{"formula": "USn", "sg": "P4/mmm", "xc": "optB86b-vdW", "net spin moment [μB/atom]": 1.26}
{"formula": "Mn3Sn", "sg": "Fm-3m", "xc": "rVV10", "remark": "not the ground state; doubtful", "net spin moment [μB/atom]": 0.25}
{"formula": "Co5Ni2Si2Ge2", "sg": "P3m1", "xc": "DFT (PBEsol)", "net spin moment [μB/atom]": 0.03}
{"formula": "TiBrI2", "sg": "Ama2", "case": "+3% uniaxial strain along [010]", "xc": "vdW-DF-cx", "remark": "doubtful: the k-mesh, or the interpolation on it, may be too coarse", "net spin moment [μB/atom]": 0.12}
{"formula": "U2Pt2Sn", "sg": "P4/mbm", "xc": "r2SCAN meta-GGA", "net spin moment [μB/atom]": 0.97}
{"formula": "TiCo4Pt", "sg": "F-43m", "xc": "r2SCAN meta-GGA", "remark": "doubtful", "net spin moment [μB/atom]": 1.07}
{"formula": "BaSrScFeO6", "sg": "F-43m", "xc": "r²SCAN+rVV10", "remark": "not the ground state", "net spin moment [μB/atom]": 0.30}
{"formula": "GdNiSi", "sg": "I4_1md", "xc": "PBEsol+SOC", "net spin moment [μB/atom]": 2.37}
{"formula": "CrIBr2", "sg": "C2", "case": "spins alternating (001) planes", "xc": "HSE12", "net spin moment [μB/atom]": 0.00}
{"formula": "1T-VSe2", "sg": "P-3m1", "case": "at 1 GPa", "xc": "DFT (PBEsol)", "net spin moment [μB/atom]": 0.22}
{"formula": "chromium(III) chloride (CrCl3)", "sg": "Pm-3m", "case": "on the lattice of MoCl3", "xc": "WC", "net spin moment [μB/atom]": 0.75, "experiment": "unstrained CrCl3 (rhombohedral low-temperature phase, R-3): saturation moment per atom = 0.75 μB (in a saturating field, 2 K, magnetization)"}
{"formula": "CoPd7", "sg": "Fm-3m", "xc": "HSE12", "remark": "doubtful", "net spin moment [μB/atom]": 0.61}
{"formula": "Sc6MnZnN2", "sg": "R32", "xc": "AM05", "net spin moment [μB/atom]": 0.39}
{"formula": "WFe2Ni", "sg": "P4/mmm", "case": "-1.6% biaxial strain in the (001) plane", "xc": "PBEsol+SOC", "net spin moment [μB/atom]": 0.42}
{"formula": "Sn2FeTe2F2", "sg": "P-4m2", "xc": "HSEsol", "net spin moment [μB/atom]": 0.00}
{"formula": "tetragonal strontium nickel tungstate", "case": "-2% uniaxial strain along [001]", "xc": "DFT (PBEsol)", "net spin moment [μB/atom]": 0.20}